Simulation summary

HSE06 predicts that monoclinic CaAl2O4 (calcium monoaluminate) in P21/m has a unit-cell edge length a of 5.554 Å, a lattice parameter b of 3.767 Å, a c-axis lattice parameter of 7.057 Å, a ρ of 3.626 g/cm^3, a mean NN distance of 1.946 Å and an interaxial angle β in the conventional cell of 101.4 degrees. When CaAl2O4 (P21/m) is measured, a = 5.556, b = 3.763, c = 7.056 Å (on the paper's own axes). When CaAl2O4 (monoclinic, P21/c) is measured, the density is 2.98 g/cm³ (298 K).
LDA gives trigonal PbBeZnSe3 in P3m1 (remark: doubtful: the gap is so narrow that the bands may be crossed or inverted) a calculated E_gap of 0.14 eV.
mBEEF predicts that trigonal V2TiSi2C5 in P3m1 (+1% biaxial strain in the (0001) plane, other dimensions held) (remark: doubtful: the average over energy may be far from the value at the Fermi level itself, and can even change the other way) has a DOS near E_F (about ±0.2 eV) of 0.392 states/eV per atom.
r²SCAN+D3(BJ) gives trigonal Zr2SnSSe5 in P3m1 a m_h* (harmonic average over directions) of 0.315 m₀.
PET-OMat-S (machine-learned potential) gives cubic RuCuP in F-43m (on the lattice of RuPtP) a bulk modulus of 126 GPa.
PBEsol gives cubic KYbBr3 in Pm-3m an electron effective mass m* of 0.36 m₀.
PBEsol predicts that tetragonal SrLa2Te2F4 in I4/mmm (+1% uniaxial strain along [001]) has a m_h* (harmonic average over directions) of 0.413 m₀, a total energy per atom referenced to zero strain of 0.379 meV per atom and a uniaxial normal stress (compression negative) of 0.712 GPa.
SCAN+rVV10 predicts that B13C2 in R-3m has a DOS near E_F (about ±0.4 eV) of 0.226 states/eV per atom.
PBEsol predicts that trigonal WTeO6 in P-3 has an absorption edge at α = 10 μm⁻¹ of 2.441 eV, a 589 nm reflectivity of 27.75 %, a refractive index n (λ = 589 nm) of 3.223, a k at 589 nm of 0.107, a refractive index n (λ = 193 nm) of 1.390 and a k at 193 nm of 0.737.
PBEsol gives HfPd7 in Fm-3m (at 3 GPa) a DOS near E_F (about ±0.2 eV) of 0.887 states/eV per atom.
PBEsol predicts that monoclinic Ga3SbN2As2 in Pm has a DOS near E_F (about ±0.2 eV) of 0.095 states/eV per atom.
PBEsol predicts that monoclinic Ba2Ir3Pt in C2/m has a formation energy per atom of -0.20 eV/atom.